Simulation summary

Hg3Fe4O6F6 (space group I-42m) / PBE+U / average volume per atom 19.6 Å3/atom
In2Ga2S3Se (space group P3m1, #156), under biaxial strain of +1% in the (0001) plane / revPBE+D3(BJ) / calculated energy gap 0.76 eV
Mg2FeNbO6 (space group P2_1/m, #11) / PBE+U / formation energy per atom -2.67 eV/atom
β-MnAu / DFT (LDA) (remark: doubtful: it includes the strain energy of another functional's geometry) / formation energy per atom 0.27 eV/atom
MnCd3SeTe3 (space group Amm2, #38), under 4 GPa / DFT-PBEsol / a-axis length 4.389 Å / cell parameter along the b axis 8.689 Å / c 12.26 Å / calculated density 6.069 g/cc / average distance from each atom to its closest neighbor 2.616 Å / average of the 4 shortest interatomic distances from the Cd site 2.711 Å
TaWRu2 (space group Pmmm), at 20 GPa / DFT-PBEsol / average volume per atom 14.2 Å3/atom
YIn2GaO6 (space group R3) / DFT-PBE / formation energy per atom -2.08 eV/atom
GaN (space group P63/mmc) / rev-vdW-DF2 (remark: without LO-TO splitting) / highest phonon wavenumber at q = 0 (without LO–TO splitting) 714 cm-1; vs expt.: GaN (F-43m): highest zone-centre phonon 552 cm⁻¹
GaSbP2 (space group P-4m2) / PBE+D3(BJ) / calculated energy gap 0.00 eV
Cd3CS (space group Pmmm) / DFT (LDA) / average DOS within approximately ±0.2 eV of the Fermi level 0.074 states/eV per atom
orthorhombic ZnSiN2, under 15 GPa / DFT-r2SCAN / largest Zn–ligand distance in the first coordination shell 2.006 Å / volume change -5.938 %
W3VS7Se (space group P3m1, #156), under biaxial strain of +2.4% in the (0001) plane / PBE+D3(BJ) / strain along the (0001) plane normal -0.739 %
Lu2YSc3O9 (space group P3m1, #156) / DFT-r2SCAN / CBM effective mass 1.38 m₀
Mg3Cu5O8 (space group Pm, #6) / SevenNet-0 (machine-learned potential) / average volume per atom 11.9 Å3/atom
FeCoPtNi (space group Pmmm, #47), +5.4% [001]/[010] shear strain / DFT-PBEsol / average distance from each atom to its closest neighbor 2.509 Å / shortest Ni–neighbor distance in the first coordination shell 2.509 Å / largest Ni–ligand distance in the first coordination shell 2.648 Å
Co5Rh (space group Pmm2) / MACE-MPA-0 (machine-learned potential) / lowest q = 0 optical phonon frequency ν_opt (minus sign if imaginary) 71.12 cm-1